BaSbO₃ (C2/m) was studied in hybrid DFT (HSE06), where its theoretical min. direct gap equals 2.71 eV, its theoretical band gap including spin-orbit coupling equals 1.49 eV and its theoretical spin-orbit-corrected direct band-gap energy equals 2.70 eV. Experiment gives BaSbO3 (breathing-distorted cubic perovskite, Fm-3m) a smallest direct gap of 2.54 eV (powder, 300 K, diffuse reflectance spectroscopy). potassium magnesium titanium bromide (KMgTiBr₆) (Cc) was studied in hybrid DFT (HSE06), where its theoretical min. direct gap equals 2.65 eV. Within hybrid DFT (HSE06), C₁₄H₃₄B₁₈CoOS₄ (P1) is found to have a theoretical min. direct gap of 2.18 eV. rubidium strontium tin sulfide (Rb₂SrSn₂S₄) (C2/m) was studied in hybrid DFT (HSE06), where its theoretical min. direct gap equals 1.46 eV, its theoretical band gap including spin-orbit coupling equals 1.35 eV and its theoretical spin-orbit-corrected direct band-gap energy equals 1.45 eV. Within hybrid DFT (HSE06), sodium neptunium tantalum nitride (Na₂NpTaN₄) (P2/m) is found to have a theoretical min. direct gap of 2.26 eV. indium sulfide (In₅S₄) (Pa3̄) was studied in hybrid DFT (HSE06), where its theoretical min. direct gap equals 0.66 eV and its theoretical band gap including spin-orbit coupling equals 0.58 eV. AgNpO₂(SeO₃) (P1̄) was studied in hybrid DFT (HSE06), where its theoretical min. direct gap equals 3.85 eV. C₁₉H₁₇NO₃ (P1̄) was studied in hybrid DFT (HSE06), where its theoretical min. direct gap equals 2.80 eV and its theoretical band gap including spin-orbit coupling equals 2.78 eV. Within DFT (r2SCAN), rubidium scandium fluoride (RbScF₄) (Cmcm) is found to have a theoretical min. direct gap of 6.91 eV. zircon-type ScVO₄ was studied in GW (G0W0@r2SCAN), where its theoretical min. direct gap equals 4.68 eV, its renormalisation factor Z at the valence-band maximum equals 0.74 and its renormalisation factor Z at the conduction-band minimum equals 0.75. Experiment gives it an optical gap of 3.49 eV (77 K, lowest band of the luminescence excitation spectrum). Al₂SnOCl₆ (P2₁/c) was studied in r2SCAN+rVV10, where its theoretical min. direct gap equals 4.38 eV and its theoretical band gap including spin-orbit coupling equals 4.23 eV. C₁₀H₁₃Cl₂N₃O₄ (P1̄) was studied in r2SCAN+rVV10, where its theoretical min. direct gap equals 3.52 eV. Within hybrid DFT (HSE06), C₁₂H₁₂AgN₃O₃S (P1̄) is found to have a theoretical min. direct gap of 4.15 eV and a theoretical band gap including spin-orbit coupling of 4.13 eV. Within hybrid DFT (HSE06), LaNiI (P-3m1) is found to have a theoretical min. direct gap of 0.42 eV, a theoretical band gap including spin-orbit coupling of 0.33 eV and a theoretical spin-orbit-corrected direct band-gap energy of 0.43 eV. Within hybrid DFT (HSE06), Cs₂MnSiS₄ (Fddd) is found to have a theoretical min. direct gap of 3.80 eV. Within hybrid DFT (HSE06), sodium copper fluoride (Na₂CuF₅) (Imm2) is found to have a theoretical min. direct gap of 3.53 eV.